Calculated properties

Calculations on double perovskite WCa3O6 (at 1.5 GPa) with DFT-r2SCAN yield a V/N of 13 Å^3/atom. Experimentally, WCa3O6 (P21/c) at ambient pressure has a volume of 12.91 Å³/atom (diffraction).
With DFT-PBEsol, we obtain for PdRhAs (P-62m, #189) (-1% uniaxial strain along [0001]) a V/N of 15 Å^3/atom.
Calculations on TlGaSeTe (P-6m2) (-3% biaxial strain in the (0001) plane) with rev-vdW-DF2 yield a V/N of 30 Å^3/atom.
With DFT-PBEsol, we obtain for Li2Pt2La4In7Mg (P1, #1) (-0.5% biaxial strain in the (001) plane) a V/N of 23 Å^3/atom.
With DFT-HSE06, we obtain for Zn2Be2MgS5 (R3m, #160) (R3m order with 30% unlike pairs) a V/N of 18 Å^3/atom.
Calculations on Zr4PdPtNi2Si4 (Pm) with DFT-r2SCAN yield a V/N of 18 Å^3/atom.
With PET-OMat-S (machine-learned potential), we obtain for UBa2Na2O2S4 (P-1, #2) (+4.5% biaxial strain in the (001) plane) a V/N of 25 Å^3/atom. Measurements on unstrained UBa2Na2O2S4 (P-1) find a volume of 22.92 Å³/atom (100 K, diffraction).
With DFT-PBEsol, we obtain for Cd3MgSeTe3 (P3m1, #156) (-3.6% biaxial strain in the (0001) plane) a V/N of 31 Å^3/atom.
Calculations on ZrTi3O8 (Pm) (-2.4% uniaxial strain along [010]) with SG4 yield a V/N of 12 Å^3/atom.
Calculations on chalcopyrite SnCdP2 (I-42d, #122) (-2% biaxial strain in the (100) plane) with DFT-r2SCAN yield a V/N of 25 Å^3/atom.
With PET-OMAD-S+D3(BJ) (machine-learned potential), we obtain for AlGaTe2 (P-6m2, #187) a V/N of 28 Å^3/atom.
With BEEF-vdW, we obtain for Ni4ZrMg (F-43m, #216) a V/N of 14 Å^3/atom.